Computed values

Compound  Symmetry  System  experiment  Theory  Remark  Result
formation of cyclo[CH2CH2CHCHCH]* and H* from cyclo[CH2CH2CH2CHCH]* on the Rh(211) facet  -  -  -  rev-vdW-DF2  -  C–H distance in the transition state, breaking bond 1.40 Å; modulus of the imaginary harmonic frequency of the transition structure on a rigid slab 593 cm^-1; net atomic Bader charges summed over the adsorbate in the transition state -0.03 e; ZPE difference between transition state and initial state -0.13 eV
TS(Pt(CH3)2(CO)2 + H → Pt(CH2)(CH3)(CO)2 + H2, gas-phase abstraction)  -  doublet path  -  ωB97X-D3(BJ)  -  absolute value of the imaginary frequency 1497 cm^-1; Hirshfeld fragment charge (first reactant) 0.04 e; sum of atomic spin populations over the first reactant 0.57
Ru(0001), with a quarter layer of O in hcp hollows (2×2)  -  reaction MoO2Cl2 → MoO2Cl* + Cl* (dissociative adsorption), 1.01 nm² cell  -  r2SCAN+rVV10  not checked against measurements; the path was followed in a higher electronic state  E_ads before reaction (negative = bound) -2.50 eV
amorphous silicon oxycarbide with 9% C and no H (modelled as Si42C10O64)  -  reaction Si-O + HCl → Si-Cl + H-O of one molecule with one Si-O bond, at one 1.65 Å bond picked for a low transition state, with the attacked Si bonded to 3 O and 1 C, and the leaving O to 2 Si at an angle of 92° to the bond  -  r2SCAN+rVV10  the glass is a bond-switching model  zero-point energy correction to the pre-reaction complex energy (relative to the free gas and the empty glass) 0.05 eV; reaction-energy zero-point correction ΔZPE (free gas and pristine glass as reference) 0.14 eV
amorphous-phase InGaZnO4  -  O atom (bonded to 2 Ga and 1 Zn; 2.94 Å from the defect) at an O vacancy (charge 0; the missing O was bonded to 2 Ga and 1 Zn; nearest metals Ga at 1.6 Å, Zn at 1.6 Å, Ga at 1.7 Å, Zn at 3.1 Å and In at 3.3 Å)  -  r2SCAN  such values missed their lab check; a learned potential made the glass  electric quadrupole coupling constant C_Q of the O-17 nucleus 5.29 MHz; quadrupolar asymmetry parameter η_Q 0.77
the reaction AlH(acac)* → Al(acac)* + H* on Ir(111)  -  acac: acetylacetonate  -  optB88-vdW//rev-vdW-DF2  the same calculation in rev-vdW-DF2 missed its lab check; a stray imaginary mode, so a lower structure may lie near; no saddle was found on the path  E_max(proposed path) − E(adsorbed reactant) 0.21 eV
monoclinic HfO2  P21/c  interstitial Al  -  r2SCAN  -  nearest-neighbour distance d_NN of Al (neighbour: O), charge +3 1.79 Å; nearest-neighbour distance d_NN of Al (neighbour: O), charge +1 1.78 Å
amorphous In-Ga-Zn oxide (In:Ga:Zn = 3:1:2)  -  In atom (neighbours O at 2.11, 2.13, 2.30, 2.32 and 2.33 Å; H at 1.82 Å; nearest metal Zn at 3.03 Å; 1.82 Å from the defect) at an O vacancy holding two H (charge 0; as two H on metals; the missing O was bonded to 4 In; nearest metals In at 1.9 Å, In at 2.2 Å, In at 2.4 Å, In at 2.4 Å and Ga at 3.4 Å)  -  HSE06 on r2SCAN geometries  such values missed their lab check, which had only other elements; a learned potential made the glass; the sign means little, as η is near 1  quadrupole coupling constant C_Q of ¹¹⁵In 295 MHz; quadrupolar asymmetry parameter η_Q 0.90
Nb5Ga13  Cmmm  r2SCAN structure, axes c < a < b  -  LAK  -  areal ballistic conductance for transport normal to the (111) plane 0.293 ×10¹⁵ S/m²
O at the Σ3 STGB (boundary plane (111), tilt axis [1-10]) in bcc Mo  -  interstitial, 1.45 solute atoms per nm²  -  r2SCAN + Landauer transport  this method missed its lab check on pure metals' clean boundaries; may not be converged  solute-induced increase in specific grain boundary resistance 0.043 fΩ m²; specific resistance (resistance × area) 0.826 fΩ m²; mean electron reflectivity 50.0 %; G/A (Landauer) 0.6051 ×10¹⁵ S/m²
SiF3N(CH3)2* → N(CH3)2* + SiF3* on Ni-terminated δ-Ni2Si(100) (lattice parameters b < a < c)  -  -  -  harmonic transition-state theory on RPBE//rev-vdW-DF2  DFT didn't follow the whole path  log10 of the forward rate constant in s⁻¹ at 200 °C 0.3; log10 of the forward rate constant in s⁻¹ at 300 °C 2.4; log10 of the forward rate constant in s⁻¹ at 400 °C 3.8; log10 of the reverse rate constant in s⁻¹ at 300 °C, per site at unit coverages 2.3; log10 of the probability of reaction per surface impingement from the gas at 300 °C -16.1
reaction Si2* → 2 Si* on Si-terminated Mo3Si(110)  -  -  -  RPBE//rev-vdW-DF2  -  transition-state energy relative to the adsorbed reactant 0.45 eV
ion-pair production in the gas phase (e + GeCl(NH2) → Ge(NH2)⁺ + Cl⁻ + e)  -  -  -  ωB97M-V//ωB97X-D3(BJ)  not checked against measurements  0 K thermochemical limit for the reaction 7.37 eV
tetragonal strontium titanium trioxide  I4/mcm  Ti-site Mg (Mg_Ti), charge -1, spin 1/2, about C1 symmetry, nucleus: Ti with 6 O at 1.87 to 2.08 Å, 1.95 Å from the atom with the most spin  -  HSE06  this charge is never the stable one; some of the distortion may be the host's own  p-orbital spin population in the atom's PAW sphere -0.004 electrons; atomic d spin population ρ_d (PAW sphere) -0.038 electrons
CuAu-type BiLi  -  -  electron–phonon coupling constant = 0.66 (by McMillan's formula, inverted McMillan formula)  r2SCAN + spin-orbit coupling  not checked against measurements  λ_ep 0.696; transport electron-phonon coupling constant λ_tr along a 0.825; transport EPC constant λ_tr (c axis) 0.690; ω_ln (log-averaged phonon frequency) 7.64 meV
gas-phase reaction SiCl(CH3)3 + HCOOH → Si(CH3)3(OCHO) + HCl  -  -  -  ωB97M-V//ωB97X-D3(BJ)  -  heat of reaction ΔH at 298 K 4.4 kJ mol⁻¹; reaction free energy ΔG at 100 °C and 1 bar 10.2 kJ mol⁻¹; reaction free energy ΔG at 200 °C and 1 bar 11.9 kJ mol⁻¹; reaction free energy ΔG at 300 °C and 1 bar 13.5 kJ mol⁻¹; reaction free energy ΔG at 400 °C and 1 bar 15.1 kJ mol⁻¹